Measurements on CdGeP2 (I-42d) find a band gap of 1.8 eV. When CdGeP2 chalcopyrite is calculated with HSE06, the calculated widest gap near the Fermi level is 1.704 eV and the calculated gap between filled and empty levels is 1.704 eV.
When a neutral Mg vacancy (site 3 of 4) in Mg4CdTe5 (Cm) (30-atom cell) is calculated with LAK, the calculated widest gap near the Fermi level is 2.108 eV and the calculated gap between filled and empty levels is 0.000 eV.
We ran HSE06 on KTlS3 (Cc) and found that its calculated widest gap near the Fermi level is 1.852 eV and its calculated gap between filled and empty levels is 1.852 eV.
When Ca2Nb2O7 (phase not stated) is measured, the band gap is 4.3 eV (powder). We ran DD-r2SCANH on Ca2Nb2O7 (No. 12) and found that its calculated widest gap near the Fermi level is 7.248 eV and its calculated gap between filled and empty levels is 7.248 eV.
When the point defect N_O (site 1 of 6) in CdHg2SeO6 (No. 2) (on 1 of 24 sublattice sites) is calculated with mBEEF, the calculated widest gap near the Fermi level is 1.194 eV and the calculated gap between filled and empty levels is 1.194 eV.
When the neutral point defect V_Te in a sheet of InSiTe3 (periodic cell with 30 atoms) is calculated with HSEsol (remark: doubtful: the step to a band edge, which was taken from another method's bands, may not hold here), the calculated widest gap near the Fermi level is 1.396 eV and the calculated gap between filled and empty levels is 1.396 eV.
We ran HSE06 on the point defect Sn_Al (site 2 of 3) in ordered In0.25Al0.75P0.75As0.25 (No. 1) (on 1 of 12 sublattice sites) and found that its calculated widest gap near the Fermi level is 2.056 eV and its calculated gap between filled and empty levels is 0.000 eV.
When a neutral Ca interstitial in SrCaGa4O8 (Imm2) (28-atom cell) is calculated with HSE06, the calculated widest gap near the Fermi level is 4.233 eV and the calculated gap between filled and empty levels is 4.233 eV.
When undoped Cd0.5Zn0.5Se (alloy, F-43m) is measured, the band gap is 2.1 eV (experimental value quoted from Adachi's 2009 compilation). When the neutral point defect Se_i in ordered Cd0.5Zn0.5Se (No. 122) (periodic cell with 32 atoms) is calculated with HSE06, the calculated widest gap near the Fermi level is 1.472 eV and the calculated gap between filled and empty levels is 1.472 eV.
In experiments on LiTaO3 (R3c), the band gap is 4.8 eV (powder, UV-vis diffuse reflectance). When ferroelectric LiTaO3 is calculated with HSE06, the calculated widest gap near the Fermi level is 5.247 eV and the calculated gap between filled and empty levels is 5.247 eV.
When the point defect Cl_Se in a sheet of TeSe2 (on 1 of 24 sublattice sites) is calculated with LDA, the calculated widest gap near the Fermi level is 0.987 eV and the calculated gap between filled and empty levels is 0.329 eV.
As measured, Si0.8C0.2 (alloy, amorphous) has a band gap of 2.0 eV (film, plasma-deposited from SiH4 and C2H4). We ran GFN1-xTB (tight binding) on Si4C (No. 5) and found that its calculated widest gap near the Fermi level is 0.757 eV and its calculated gap between filled and empty levels is 0.757 eV.
Experiment gives undoped In2S3 (β, I41/amd) a band gap of 2.1 eV (indirect). We ran HSEsol on the point defect P_S (site 2 of 3) in In2S3 (No. 55) (on 1 of 24 sublattice sites) and found that its calculated widest gap near the Fermi level is 1.093 eV, its calculated gap between filled and empty levels is 1.093 eV, its net spin moment of the cell is 1 μB and its largest spin moment on one atom is 0.453 μB.
We ran HSE06 on the point defect Se_Br in Cs2NiBrCl5 (No. 107) (on 1 of 4 sublattice sites) and found that its calculated widest gap near the Fermi level is 0.723 eV, its net spin moment of the cell is 3 μB and its largest spin moment on one atom is 1.047 μB.
We ran r2SCAN+D4 on SrAlSiN3 (No. 4) and found that its calculated widest gap near the Fermi level is 3.884 eV and its calculated gap between filled and empty levels is 3.884 eV.
We ran WC on ScSi2TaO8 (I-4) and found that its calculated widest gap near the Fermi level is 3.482 eV and its calculated gap between filled and empty levels is 3.482 eV.